Calculated properties

compound & space group & system & functional & remark & highest zone-center phonon frequency [cm⁻¹] & expt. \\
\hline
tetragonal BaO2 & I4/mmm & +1.5% shear strain between [001] and [110] & r²SCAN & without LO-TO splitting & 911 & unstrained BaO2 (I4/mmm): highest zone-centre phonon = 843 cm⁻¹ (powder, Raman) \\
CuAuZnGeSe$_4$ & I-4, no. 82 & in the unit cell of CuAuZnGeS$_4$ & GGA-PBEsol & without LO-TO splitting & 306 & - \\
Ta$_3$Pd$_2$ & I4/mmm, no. 139 & (001) plane strained biaxially by +1% & GGA-PBEsol & without LO-TO splitting & 186 & - \\
Au3Pd2 & I4/mmm & - & GGA-PBEsol & without LO-TO splitting & 189 & - \\